First-principles data

Ga3B4P7 (R3m) / DFT-PBEsol / modulus of rigidity (Hill average) 79.86 GPa / isotropic Young's modulus in the Voigt–Reuss–Hill (VRH) scheme 194.9 GPa / elastic constant C11 215.4 GPa / elastic constant C12 57.55 GPa / elastic constant C13 52.28 GPa / elastic constant C33 298.8 GPa
Mn2FePt9 (P-3m1) / PBEsol+DMFT / largest local d moment surviving at long times in the paramagnet 3.953 Bohr magnetons / largest equal-time local magnetic moment of any d shell 4.061 Bohr magnetons
Ba2InAl3 (Cm) / DFT-PBEsol / mean bond length between the Al site and its 4 nearest neighbours 2.850 Å
Al3As2Sb (Imm2) / PBEsol+D3 (remark: doubtful: it includes the strain energy of another functional's geometry) / enthalpy of formation -0.30 eV/atom
CoAlCu (I4mm) / DFT-PBEsol / enthalpy of formation -0.22 eV/atom
GaAl2N3 (P4/nmm), at 5 GPa / DFT-PBEsol / calculated band-gap energy 2.45 eV; vs experiment: GaAl2N3 (alloy, P63mc): band gap 4.87 eV (film, optical transmittance and reflectance)
Cd3SeTe2 (Pmm2) / DFT-HSE06 / calculated direct band gap 1.301 eV
Cd9Li (P4/mmm) / DFT-r2SCAN (remark: without LO-TO splitting) / highest Γ-point phonon frequency 297 cm⁻¹
Cu6SnWSe4S4 (Imm2) / PET-MAD-S 1.6 (machine-learned potential) / average volume per atom 21.0 Å³ per atom
InGaAl2Sb3As (Cm) / PET-OMat-S (machine-learned potential) / softest optical mode frequency at q = 0 (negative if unstable) 55.84 cm⁻¹
CoPt2Fe2 (I4mm) / DFT-HSE06 / net magnetic moment μ 1.87 Bohr magnetons per atom
Y2ZnGe3 (P-6m2) / DFT-PBEsol / elastic-constant Debye temperature T_D 335.2 K
VTiSiC3 (P3m1) / MACE-MPA-0 (machine-learned potential) / K_0 142 GPa
Na2CdGeSe2S2 (C2) / vdW-DF3-opt1 / average volume per atom 22.3 Å³ per atom
SnGe4Si7 (P3m1) / GFN1-xTB (tight binding) / average volume per atom 23.3 Å³ per atom
Ta6O (C2/m), +1.2% biaxial strain in the (001) plane / SevenNet-0 (machine-learned potential) (remark: without LO-TO splitting) / highest Γ-point phonon frequency 345 cm⁻¹
Ga4AlN3Sb2 (R3m) / DFT-r2SCAN (remark: without LO-TO splitting) / highest Γ-point phonon frequency 759 cm⁻¹
Ba2SrSnO (P4/mmm) / DFT-PBEsol / enthalpy of formation -1.51 eV/atom
Al8P7As (P3m1), on the lattice of Ga8P7As / rMS-RPBEl / calculated band-gap energy 1.93 eV
LiZrRhSn (F-43m), -1.5% biaxial strain in the (001) plane / DFT-HSE06 / calculated direct band gap 2.359 eV
BaAl2Se2Te2 (Cccm) / DFT-PBEsol / ε(0) 10.3
GeSi5 (Imm2), at 6 GPa / DFT-r2SCAN / d_max from Ge to its first coordination shell 2.356 Å / dilatation ΔV/V -5.532 %
CdZn2Ga (P4/mmm) / PET-MAD-S 1.6 (machine-learned potential) / enthalpy of formation 0.11 eV/atom
PbSn2Te3 (Immm) / mBJ / calculated band-gap energy 0.49 eV